crystal  space group  case  theory  remark  result  experimental value
L12 NbRu3  Pm-3m  -  GGA-PBEsol  -  c44 187.5 GPa; Poisson's ratio from the Hill-averaged bulk and shear moduli 0.294; longitudinal sound velocity v_l (polycrystalline) 6.505 km/s; isotropic aggregate V_S 3.516 km/s; θ_D from elastic constants 481.8 K  -
YGePI2  P-6m2  under an applied pressure of 6 GPa  rVV10  -  cell volume per atom 33.1 Å³/atom  -
Co2TiRuSi8  Pmm2  -  MACE-MPA-0 (machine-learned potential)  -  VRH shear modulus G 47.62 GPa; E_VRH 129.4 GPa  -
Hf2Nb3N5  R-3m  -  GGA-PBEsol  -  ρ 10.83 g/cm³; average nearest-neighbour interatomic distance 2.205 Å; a-axis length 3.130 Å; unit-cell parameter c 38.24 Å; mean distance d_avg of the 6 nearest atoms from the Nb site 2.216 Å  -
Sn2Ge2SSe3  Pm  -  rev-vdW-DF2  -  average electron effective mass 0.24 mₑ  -
AgCrSe2  R3m  biaxial ε_∥ = +1%, (0001) plane  CHGNet 0.3.0 (machine-learned potential)  without LO-TO splitting  highest phonon wavenumber at q = 0 (without LO–TO splitting) 210 1/cm  unstrained AgCrSe2 (R3m): highest zone-centre phonon 263.7 cm⁻¹ (single crystal, in the basal plane, 14 K, infrared reflectivity)
Zn2PBr  -  2D sheet  GGA-PBEsol  -  mean in-plane stiffness (2D Young's modulus) 58.60 N/m  -
cubic WO3  -  -1% axial strain in the [001] direction  GGA-PBEsol  without LO-TO splitting  highest phonon wavenumber at q = 0 (without LO–TO splitting) 623 1/cm  -
PbSn3O4  -  2D sheet, +2.4% uniaxial strain along the shortest lattice vector, other dimensions fixed  HSE06@PBE  doubtful  electron affinity (EA) 1.88 eV  -
ordered Ge0.9375Si0.0625  Pm  uniaxial strain ∥ [010]: -4.5%, transverse dimensions constant  Tersoff (force field)  -  E(ε) − E(0) 23.18 meV per atom; uniaxial stress (+ tensile, − compressive) -7.464 GPa  -
w-BN  P63mc  +2% biaxial strain in the (10-10) plane  PET-OMat-S (machine-learned potential)  -  E(ε) − E(0) 13.82 meV per atom; mean in-plane stress (negative in compression) 17.90 GPa  -
NiCo2Ag  P4/mmm  -  GGA-PBE  -  net magnetic moment μ 1.01 μB/atom  -
Pb3Ge3WO12  R3  +2% biaxial strain parallel to (0001), zero out-of-plane strain  GGA-PBEsol  doubtful  average electron effective mass 1.95 mₑ  -
Ag2Cu7Sn2Sb  P3m1  -  GGA-PBEsol  doubtful: it includes the strain energy of another functional's geometry  formation enthalpy 0.08 eV per atom  -
TiPd2Mg  P4/mmm  -  GGA-PBEsol  -  formation enthalpy -0.63 eV per atom  -
Sn3SSe5  P3m1  -1.5% uniaxial strain along [0001]  PBE+D3(BJ)  -  average lateral strain 0.210 %  -
HfSiC2  P3m1  -  PW91  doubtful  hole effective mass (harmonic mean over directions) 1.146 mₑ  -
TiSi  Cmmm  biaxial ε_∥ = -1%, (010) plane  GGA-PBEsol  -  lowest zone-centre optic mode frequency (negative when imaginary) 138.4 1/cm  -
PtNiGe2  Pmc21  +2% axial strain in the [001] direction  GGA-PBEsol  -  electronic density of states near the Fermi level (within about 0.2 eV) 0.305 states/eV per atom  -
Cd3Zn3C2Te2  Cmm2  -  GGA-PBE  -  cell volume per atom 20.6 Å³/atom  -
Cu2InAlO4  P2/m  -  PW91  -  average electron effective mass 0.50 mₑ  -
AlB3N4  Imm2  -  PBE+D3(BJ)  -  formation enthalpy -0.85 eV per atom  -
Nb2MnFe  P4/mmm  -  MACE-MPA-0 (machine-learned potential)  without LO-TO splitting  highest phonon wavenumber at q = 0 (without LO–TO splitting) 256 1/cm  -
Sn2Cd2SeTe3  Pmm2  +2.4% axial strain in the [001] direction  r²SCAN  -  electronic density of states near the Fermi level (within about 0.2 eV) 0.175 states/eV per atom  -